Calculated properties

InOCl, sheet; DFT-PBEsol; IP: 7.65 eV
SiO₂ (silica) (Ama2), biaxial ε∥ = -1%, (100) plane; non-SCC DFTB (tight binding); elastic strain energy: 0.618 meV atom⁻¹; average in-plane normal stress (+ tensile, − compressive): -0.694 GPa
alpha-lithium antimonide; PET-OMat-S (machine-learned potential); G_Hill: 24.19 GPa; VRH-averaged elastic modulus E: 56.34 GPa; single-crystal elastic constant C11: 71.74 GPa; single-crystal elastic constant C12: 14.60 GPa; single-crystal elastic constant C13: 0.89 GPa; single-crystal elastic constant C33: 76.09 GPa
P2OSe2 (P4/nmm), on the lattice of As2OSe2; DFT (LDA) (remark: doubtful); average DOS within approximately ±0.2 eV of the Fermi level: 0.092 states/eV per atom
SiC (silicon carbide) (R3̄m), ε_[112̄0] = +0.8%, uniaxial; SevenNet-l3i5 (machine-learned potential); atomic volume: 11.4 Å^3/atom [expt.: unstrained SiC (R3m): volume = 10.36 Å³/atom (diffraction)]
luzonite Ga₃AlAs₄, biaxial ε∥ = +2.4%, (001) plane; mBJ; harmonic average of the effective mass of holes over crystal directions: 0.191 m0
cubic CaCrO₃, pressure: 2.5 GPa; BLYP; magnetization M: 0.40 μB per atom
GeS (germanium monosulfide), two-dimensional crystal; MS2; lowest q = 0 optical phonon frequency ν_opt (minus sign if imaginary): 92.04 1/cm
Li₂InSn (Fm3̄m), pressure: 4 GPa; DFT-r2SCAN; average DOS within approximately ±0.2 eV of the Fermi level: 0.226 states/eV per atom
MoGaAs (I4mm), biaxial ε∥ = +0.8%, (110) plane; DFT-PBEsol; calculated bandgap energy: 0.00 eV
W4SeTe7 (Pm); r²SCAN+D3(BJ); lattice parameter a: 6.207 Å; lattice constant b: 3.472 Å; c-axis lattice parameter: 14.18 Å; volumetric mass density: 9.282 g/cm³; mean nearest-neighbour (NN) spacing: 2.720 Å; lattice parameter β (conventional cell): 91.28 degrees
AlCu (P4/mmm); PET-OMat-S (machine-learned potential) (remark: doubtful: it relaxed to a cell whose proportions differ from the given one's by over 8%); atomic volume: 13.3 Å^3/atom [expt.: AlCu (C2/m): volume = 14.03 Å³/atom (diffraction)]